Calculated properties

Task: estimate the DFT (LDA) result for a two-dimensional (2D) nanosheet of MoSeTe (2L, parallel, top-layer Te over bottom-layer Se) (remark: doubtful).
Answer: electron affinity 4.95 eV

Task: estimate the DFT-PBE result for YSc2N3 in P-3m1, no. 164.
Answer: lattice constant a 3.287 Å, lattice constant c 8.045 Å, density 4.870 g/cm³, mean distance to the nearest neighbour 2.309 Å and mean distance from Y to its 6 nearest neighbours 2.388 Å

Task: estimate the DFT-PBE result for a two-dimensional (2D) nanosheet of MoTe2 (molybdenum ditelluride).
Answer: calculated smallest direct gap 1.128 eV

Task: estimate the BLYP result for NaAgCl2 in P4/mmm (1 + 1 superlattice).
Answer: static dielectric constant 12.9

Task: estimate the PET-OMAD-S (machine-learned potential) result for GaBP2 in P3m1, no. 156.
Answer: volume 15.5 Å³/atom

Task: estimate the SCAN result for KLiTe in P4/nmm.
Answer: calculated band gap 3.18 eV

Q: What does DFT-PBE give for MgZnTe2 in P-4m2, no. 115?
A: The formation energy is -0.65 eV/atom.

Q: What does LAK give for TaWMo4 in Cmmm, no. 65 (1/1 superlattice) (remark: doubtful: it includes the strain energy of another functional's geometry)?
A: The formation energy is -0.02 eV/atom.

Q: What does optB88-vdW give for a two-dimensional (2D) nanosheet of WS2 (tungsten disulphide)?
A: The electron affinity is 4.14 eV.

Q: What does SCAN give for Y3SiGeF in Pmm2, no. 25 (1/1 superlattice)?
A: The density of states within about 0.4 eV of the Fermi level is 0.608 states/eV per atom.

Task: estimate the DFT-PBEsol result for Al2B2N2AsP in P3m1 (2 + 2 superlattice) (remark: doubtful: the gap is so narrow that the bands may be inverted).
Answer: mean electron effective mass 0.27 m_e

Task: estimate the r2SCAN+rVV10 result for HfZrTi2Si2Ge2 in Pm, no. 6 (1/1 superlattice) (remark: doubtful: it includes the strain energy of another functional's geometry).
Answer: formation energy -0.79 eV/atom

Task: estimate the PET-OMat-S (machine-learned potential) result for W2VCrN4 in Pmm2 (2 + 2 superlattice).
Answer: volume 9.4 Å³/atom

Task: estimate the DFT-PBEsol result for Ti2TaNbRu4 in P4/mmm, no. 123 (1/1 superlattice).
Answer: density 10.87 g/cm³, mean distance to the nearest neighbour 2.650 Å, lattice constant a 3.061 Å, lattice constant c 12.62 Å, mean distance from Ta to its 14 nearest neighbours 2.869 Å and mean distance from Nb to its 14 nearest neighbours 2.895 Å

Task: estimate the DFT-r2SCAN result for NaNbO3 in Amm2.
Answer: lattice constant a 3.911 Å, lattice constant b 5.604 Å, lattice constant c 5.674 Å, density 4.377 g/cm³, mean distance to the nearest neighbour 2.005 Å and mean distance from Nb to its 6 nearest neighbours 1.990 Å
In experiments on NaNbO3 (lueshite, Pbcm), the density is 4.44 g/cm³.

Task: estimate the DFT-PBE result for cubic silver tantalate.
Answer: volume 12.7 Å³/atom
Measurements on AgTaO3 (R3c) find a volume of 12.10 Å³/atom (diffraction).

Q: What does SCAN give for SnPbSi4Ge6 in Pmm2, no. 25 (1/1 superlattice) (remark: doubtful: it includes the strain energy of another functional's geometry)?
A: The formation energy is 0.10 eV/atom.

Q: What does DFT-PBE give for NiPd in P-3m1, no. 164 (4/4 superlattice)?
A: The calculated band gap is 0.00 eV.

Task: estimate the DFT-r2SCAN result for Ti2Zr2SiGe in Amm2, no. 38 (1/1 superlattice).
Answer: formation energy -0.70 eV/atom

Task: estimate the SevenNet-0 (machine-learned potential) result for Mn2NiCuSb2 in P-4m2, no. 115.
Answer: bulk modulus 89 GPa

Q: What does PET-OMAD-S (machine-learned potential) give for HfTiNbN3 in P3m1, no. 156?
A: The shear modulus (Hill average) is 143.8 GPa, the Young's modulus (Hill average) is 367.6 GPa, the elastic constant C11 is 448.5 GPa, the elastic constant C12 is 149.7 GPa, the elastic constant C13 is 222.3 GPa and the elastic constant C33 is 405.2 GPa.

Q: What does DFT-PBEsol give for MgZnSn2O6 in Pm, no. 6 (1/1 superlattice)?
A: The formation energy is -1.75 eV/atom.

Q: What does DFT (LDA) give for PbGeSn2S2Se2 in P4/mmm, no. 123 (3/3 superlattice)?
A: The formation energy is -0.42 eV/atom.

Task: estimate the HSE03 result for a two-dimensional (2D) nanosheet of Sb2SSeTe (2L, parallel, top-layer Te over bottom-layer Sb) (remark: doubtful).
Answer: electron affinity 5.62 eV